Q: What does GGA-PBEsol give for ordered Hg₀.₅Zn₀.₅Te (Cm, #8)?
A: The E_f is -0.26 eV/atom.

Task: estimate the GGA-PBEsol result for CdZn3O4 (P-4m2).
Answer: calculated E_g^dir 0.172 eV
In experiments on CdZn3O4 (alloy, P63mc), the band gap is 2.46 eV (film, near-band-edge luminescence).

Task: estimate the HSE result for stannite-type Cu₂ZnSiTe₄ (at 3 GPa) (remark: without LO-TO splitting).
Answer: highest Γ-point phonon frequency 382 1/cm

Q: What does LAK give for ZrNi₂Si₂ (I4/mmm, #139) (remark: doubtful: it includes the strain energy of another functional's geometry)?
A: The E_f is -0.74 eV/atom.

Q: What does GGA-PBEsol give for LaNi (R3̄m, #166)?
A: The V/N is 24.8 A^3/atom.

Q: What does PET-OMAD-S (machine-learned potential) give for ordered In₀.₂₅Al₀.₅Ga₀.₂₅P₀.₅Sb₀.₅ (Pm, #6)?
A: The θ_D^el is 289.4 K.

Task: estimate the r2SCAN+rVV10 result for TeS₂ (C2, #5) (at 2 GPa).
Answer: a 7.406 Å, unit-cell parameter b 3.995 Å, lattice constant c 4.948 Å, crystal density 4.349 g cm⁻³, mean NN distance 2.214 Å and shortest center-to-vertex distance in the S coordination polyhedron 2.075 Å

Task: estimate the vdW-DF2 result for ordered MgS₀.₆Se₀.₄ (Cm, #8).
Answer: E_f -1.64 eV/atom

Q: What does GGA-PBEsol give for MgSc₂O (R3̄m, #166)?
A: The calculated VBM–CBM gap is 0.00 eV.

Q: What does SCAN give for Pt₂CuGa₂ (P3̄m1, #164) (remark: doubtful: it includes the strain energy of another functional's geometry)?
A: The E_f is -0.57 eV/atom.

Q: What does PET-MAD-S 1.6 (machine-learned potential) give for InAlAsBi (P222₁, #17) (with the lattice vectors of InAlAsSb)?
A: The min. optical phonon freq. at Γ (imag. as negative) is 31.56 1/cm.

Q: What does HSE give for K₄HgSb₂ (R3̄m, #166)?
A: The calculated E_g^dir is 1.484 eV.